r2SCAN run on GeNbF6 (space group Fm-3m) finished: heat of formation = -2.70 eV per atom
SevenNet-0 (machine-learned potential) run on ordered K₀.₂₅Cs₀.₇₅I (space group Cmmm) finished: heat of formation = -1.66 eV per atom
r2SCAN run on CrB-type yttrium monosilicide (space group Cmcm), under +2.25% shear between [001] and [010] finished: avg. NN distance rNN = 2.716 Å, shortest bond length from Y to its first coordination sphere = 2.949 Å, longest Y–X distance (X = first-shell neighbor) = 3.131 Å
MACE-MPA-0 (machine-learned potential) run on TaNb11 (space group Immm), +1% biaxial strain in the (010) plane, other dimensions held finished: E(ε) − E(0) = 3.998 meV atom⁻¹, average in-plane stress (tensile positive) = 3.373 GPa
vdW-DF3-opt2 run on MgIn2HfO6 (space group R-3) finished: computed Eg = 2.49 eV
PET-OMat-S (machine-learned potential) run on magnesium sulfide (space group R3m) finished: bulk modulus = 55 GPa; vs experiment: MgS (Fm-3m): bulk modulus = 78.9 GPa
r2SCAN run on Ni₃Ge (space group Imma), at the lattice parameters of Pt₃Ge finished: avg. NN distance rNN = 2.511 Å, average distance from the Ni site to the atoms in its nearest-neighbour shell = 2.802 Å
HSE06 run on Si₂C₃ (space group Imm2) finished: density of states within about 0.2 eV of the Fermi energy = 0.082 states/eV per atom
r2SCAN run on MnNbAs (space group P6̄2m) (remark: not the ground state; doubtful) finished: softest optical mode frequency at q = 0 (negative if unstable) = 79.96 cm-1
MACE-MPA-0 (machine-learned potential) run on SnIn₂P (space group P6₃/mmc) (remark: without LO-TO splitting) finished: maximum zone-center phonon frequency (no LO-TO splitting) = 179 cm-1
r2SCAN run on SnGeCSi₅ (space group P222), +1.5% uniaxial deformation along [001] finished: longest Si–X distance (X = first-shell neighbor) = 2.366 Å, average transverse strain = -0.411 %
PBEsol run on Ba4Ga3Si (space group Pmm2) finished: atomic volume = 32.7 Å³/atom
PET-OMAD-S (machine-learned potential) run on ordered Sn₀.₅Si₀.₃₇₅Ge₀.₁₂₅ (space group P3m1), +0.75% (0001) biaxial strain finished: atomic volume = 27.5 Å³/atom
SOGGA run on Pt₃ReS₈ (space group C2/m) (remark: doubtful: it includes the strain energy of another functional's geometry) finished: heat of formation = -0.33 eV per atom
PBEsol run on BiNb₂S₆ (space group C2/m), -1.5% biaxial strain in (001), no Poisson relaxation finished: density of states within about 0.2 eV of the Fermi energy = 0.257 states/eV per atom, E(ε) − E(0) = 5.504 meV atom⁻¹, average in-plane stress (tensile positive) = -2.357 GPa
r2SCAN run on silica (space group Cc), +1.5% biaxial strain in (001), no Poisson relaxation finished: average electron effective mass = 0.56 m_0; vs experiment: SiO2 (amorphous): electron mass = 0.5 m_e (film, tunnelling effective mass, thermally grown thin oxide, Fowler-Nordheim tunnelling)
PBEsol run on BiMnCa₂O₆ (space group C2/m), uniaxially strained by -2.4% along [010], zero transverse strain finished: density of states within about 0.2 eV of the Fermi energy = 0.295 states/eV per atom, electron spin polarization in an energy window around EF = 30.15 %, highest spin magnetic moment among all atomic sites = 2.605 μB, E(ε) − E(0) = 5.667 meV atom⁻¹, uniaxial normal stress (compression negative) = -5.899 GPa
MACE-MPA-0 (machine-learned potential) run on GaAu₃Sr (space group I4mm) finished: atomic volume = 23.1 Å³/atom
PBEsol run on CuSmO₃ (space group Pm3̄m) finished: magnetic moment = 0.98 Bohr magnetons per atom
HSEsol run on NiPtMo₄ (space group Pm), at the lattice parameters of Ru₄PtNi finished: density of states within about 0.4 eV of the Fermi energy = 0.591 states/eV per atom
PET-OMat-S (machine-learned potential) run on Ir2AlB (space group Cmcm) finished: atomic volume = 12.4 Å³/atom
rev-vdW-DF2 run on tin diselenide (space group Pa3̄) finished: atomic volume = 25.5 Å³/atom; vs experiment: SnSe2 (P-3m1): volume = 25.74 Å³/atom (diffraction)
PET-OMat-S (machine-learned potential) run on NbTi (space group Pmmn) finished: bulk modulus = 121 GPa
r2SCAN run on NiPt₆ReMn (space group Fmm2) (remark: doubtful) finished: heat of formation = -0.24 eV per atom